CuAu-I ordered As₂GaIn (P4̄m2) was studied in DFT (PBEsol) (remark: without LO-TO splitting), where its highest-frequency Γ mode without LO–TO splitting equals 240 cm^-1.
Within rev-vdW-DF2, CoFeSe₂ (P4̄m2) is found to have a mean atomic volume of 18 Å³/atom.
Within PW91, a 2D form of CNb₂O₂ (ε_biax = -1% in plane) is found to have a near-Fermi-level density of states (DOS, window half-width ≈ 0.2 eV) of 0.204 states/eV per atom.
Within DFT (PBE), Hf₃N₄Ta (R3̄m) is found to have a mean atomic volume of 11 Å³/atom.
In5GaAl2N8 (Cm) (-1.2% biaxial strain in the (001) plane) was studied in HSE06@PBE, where its calculated Eg (direct) equals 1.576 eV.
HfZr3O8 (C2/m) was studied in HSE06@PBE, where its calculated Eg (direct) equals 5.592 eV.
Within PBE+D3(BJ), AsBrMg₂ (R3m) (at p = 6 GPa) is found to have a mean atomic volume of 24 Å³/atom.
Within r2SCAN meta-GGA, Sn2GeSiO8 (Imm2) (-3.6% biaxial strain in the (001) plane, other dimensions held) is found to have a calculated Eg (direct) of 2.716 eV.
Within DFT (PBEsol), Cd₃HgTe₆Zn₂ (P3m1) (at p = 4.5 GPa) is found to have a hole effective mass (harmonic mean over directions) of 0.140 m_0.
Ge₂HfSi₂Ti₃ (Pm) was studied in DFT (PBE), where its formation energy from the elements equals -0.7 eV/atom.
Mg3Sb2 (P-3m1) was studied in r2SCAN meta-GGA, where its mean atomic volume equals 26 Å³/atom. Experimentally, it has a volume of 26.18 Å³/atom (diffraction).
Within DFT (PBEsol), magnesium oxide (F4̄3m) is found to have a B0 of 122 GPa. Experiment gives MgO (phase not stated) a bulk modulus of 156 GPa (isothermal, Murnaghan fit to 94.1 GPa, diamond anvil compression).
CoTaW₂ (F4̄3m) was studied in SevenNet-0 (machine-learned potential) (remark: not the ground state), where its mean atomic volume equals 15 Å³/atom.
Ag6InSn (P4/mmm) was studied in SevenNet-0 (machine-learned potential), where its lowest zone-centre optic mode frequency (negative when imaginary) equals 46.59 cm^-1.
WS2 (P42/mnm) was studied in DFT (PBEsol), where its mean atomic volume equals 18 Å³/atom. In the lab, WS2 (R3m) shows a volume of 17.74 Å³/atom (diffraction).
Within DFT-LDA, InN₈Sc₅Y₂ (Cmmm) (shear strain of +0.75% between the [010] and [001] directions) is found to have a strain energy Es of 0.301 meV per atom and a shearing stress (τ) of 1.079 GPa.
Mg₃O₄Zn (Pm3̄m) (-1.5% uniaxial deformation along [111]) was studied in rigid-ion Morse (force field), where its mean atomic volume equals 9 Å³/atom.
Mo₃Se₄Te₄W (P3m1) was studied in rVV10, where its lattice constant a equals 3.472 Å, its unit-cell edge length c equals 27.41 Å, its D_calc equals 7.532 g cm⁻³ and its mean NN distance equals 2.656 Å.
Within DFT (PBEsol), GeO₆Pb₂Zr (Amm2) is found to have a mean atomic volume of 13 Å³/atom.
Within DFT (PBEsol), As₂Na₃Sc (Cmmm) (at p = 2 GPa) is found to have a lattice constant a of 8.366 Å, a b-axis lattice constant of 11.00 Å, a unit-cell edge length c of 3.561 Å, a D_calc of 2.673 g cm⁻³, a mean NN distance of 2.710 Å and a d_min(Na–first shell) of 2.755 Å.
A 2D form of molybdenum trioxide (ε_biax = +1.5% in plane) was studied in HSE06@PBE, where its electron affinity (EA) equals 6.2 eV.
CaHg2Bi2 (P-3m1) was studied in DFT-LDA, where its near-Fermi-level density of states (DOS, window half-width ≈ 0.2 eV) equals 0.324 states/eV per atom.
indium bismuthide (Fm3̄m) was studied in DFT (PBEsol), where its D_calc equals 9.014 g cm⁻³, its mean NN distance equals 3.101 Å, its lattice constant a equals 6.202 Å and its avg. NN distance at the Bi site (6 neighbors) equals 3.101 Å.
Within optB86b-vdW, indium monotelluride (R3m) (at p = 1.5 GPa) is found to have a mean atomic volume of 34 Å³/atom. Experiment gives InTe (Fm-3m) at ambient pressure a volume of 29.22 Å³/atom (diffraction).